DFT results

Within HSE06, FeSnSi (space group I4/mmm) (remark: doubtful) is found to have a formation energy per atom of 0.13 eV per atom.

Within r2SCAN, CdBr3 (cadmium bromide) (space group #5) (remark: doubtful: it relaxed to a cell whose proportions differ from the given one's by over 8%) is found to have an average volume per atom of 35.6 Å³ per atom.

3R-WS2 (space group R3m) was studied in vdW-DF-cx (remark: without LO-TO splitting), where its maximum zone-center phonon frequency (no LO-TO splitting) equals 431 1/cm. Experimentally, WS2 (P63/mmc) has a highest zone-centre phonon of 438 cm⁻¹ (at 300 K, by infrared reflectance, on a pressed pellet).

ordered Al0.75In0.25P (space group #8) was studied in r2SCAN, where its average volume per atom equals 21.7 Å³ per atom.